DFT results

Formula	Symmetry	System	Method	Remark	Highest Γ-point phonon frequency [cm^-1]	experimental value
white tin (Sn)	-	(001) in-plane biaxial strain of +2%, no out-of-plane cell relaxation	GFN1-xTB (tight binding)	without LO-TO splitting	192	unstrained Sn (β-Sn, I41/amd): highest zone-centre phonon 132.5 cm⁻¹ (Γ5 mode, neutron scattering)
NaBiTi₂O₆	R3	under uniaxial strain of +1.6% in the [0001] direction, other dimensions fixed	PBEsol	without LO-TO splitting	793	-
CoCu	P63/mmc	-	PET-OMat-S (machine-learned potential)	without LO-TO splitting	265	-
CdPbSeTe	Pmm2	in the unit cell of CdHgSeTe	PET-OMat-S+D3(BJ) (machine-learned potential)	without LO-TO splitting	215	-
YPbPS	P4/mmm	-	RPBE	without LO-TO splitting	201	-
Cs₂SnI₆ double perovskite	-	-2% (001) biaxial strain	WC	without LO-TO splitting	165	-
WMo	Cmmm	uniaxial strain ∥ [001]: +1.6%	AM05	without LO-TO splitting	248	-
wurtzite AlSb	P6₃mc	-	PBEsol	without LO-TO splitting	319	AlSb (F-43m): highest zone-centre phonon 319 cm⁻¹ (infrared reststrahlen reflectivity)
LaScO₃	P6₃/mmc	uniaxial strain ∥ [0001]: +1%	PBEsol	without LO-TO splitting	675	-
In2GaAlS6	P-6m2	-	PBE+D3(BJ)-ATM	without LO-TO splitting	440	-
Cd₃B₂Pb₃C₂	P6̄m2	-	PET-OMAD-S (machine-learned potential)	without LO-TO splitting	491	-
B₆N₅P	Cm	-	GFN1-xTB (tight binding)	without LO-TO splitting	1093	-
K₂GaBO₄	F4̄3m	5 GPa	r²SCAN	without LO-TO splitting	1097	-
AuCu₃In₂	P6̄m2	-	MACE-MPA-0 (machine-learned potential)	without LO-TO splitting	180	-
RbZn₄As₃	P4/mmm	(001) in-plane biaxial strain of +1.5%, no out-of-plane cell relaxation	PBE	without LO-TO splitting	210	-
HfSSe	-	2D sheet	SevenNet-0 (machine-learned potential)	without LO-TO splitting	299	-